Simulation summary

According to GGA-PBE, hexagonal Sn(0001) surface (P6₃/mmc) (hydrogen-terminated film, 22.6 Å thick) (remark: doubtful) has a density of states within about 0.2 eV of the Fermi energy of 0.027 states/eV per atom. At the GGA-PBE level, orthorhombic Pt₁₀AuAlAs₂ (Pmmm) shows a density of states within about 0.4 eV of the Fermi energy of 0.480 states/eV per atom. At the LAK level, wurtzite AlSb(101̄0) surface (P6₃mc) (thickness t = 15.0 Å) shows an E_vac − E_CBM of 3.63 eV. Experimentally, AlSb (cubic, F-43m) has an electron affinity of 3.6 eV. At the DFT-LDA level, a (001)-oriented film of Ni₂Cu₃ (thickness ≈ 12 Å, indexed as {110} in the underlying cubic cell, Au substituted for the outermost Cu) (remark: doubtful) shows a density of states within about 0.2 eV of the Fermi energy of 0.871 states/eV per atom. At the vdW-DF-cx level, orthorhombic PtSi(100) surface (Pnma) (thickness t = 11.2 Å) shows a work function Φ of 5.02 eV. Experimentally, PtSi (Pnma) has a work function of 5.4 eV (300 K). At the LAK level, a Cd atom occupying a Ga lattice site (site 1 of 2) in monoclinic Ga₂Al₃As₄Sb (Cm) (1 out of 6) (remark: doubtful: it includes the strain energy of another functional's geometry) shows a substitutional energy of 1.03 eV. At the GGA-PBEsol level, a F atom occupying a N lattice site (next to 1 Nb and 5 Zr) in orthorhombic Zr₃NbN₄ (Cmmm) (1 out of 16) shows a cell parameter a of 6.390 angstrom, a unit cell dimension b of 9.073 angstrom, a cell length c of 3.195 angstrom, a mean dopant-site bond length (CN = 6) of 2.428 angstrom and an atomic volume change ΔΩ/Ω0 of 1.160 %. At the GGA-PBE level, the (10-10) surface of Ge3Si (P63mc) (13.9 Å film, hydrogen-capped) shows a computed smallest direct gap of 0.632 eV. According to PET-MAD-S 1.6 (machine-learned potential), monoclinic Al₂PSb (Cm) has an atomic volume of 24.6 A^3/atom. At the PBE+D3(BJ) level, a neutral Hg-on-Te antisite defect (site 2 of 2) in trigonal Hg₃SeTe₂ (P3m1) (24-atom simulation cell, with respect to the elemental phases) shows an E_f of 2.38 eV. At the GGA-PBEsol level, Ga substituting for Si (site 1 of 2) in Sn2Si3Ge5 (C2) (1 in 9) shows a cell parameter a of 12.91 angstrom, a unit cell dimension b of 5.745 angstrom, a cell length c of 9.128 angstrom, a mean dopant-site bond length (CN = 4) of 2.443 angstrom and an atomic volume change ΔΩ/Ω0 of 0.553 %. According to GGA-PBE, chalcopyrite AgGaSe₂ has an atomic volume of 25.8 A^3/atom. As measured, it has a volume of 24.26 Å³/atom (diffraction).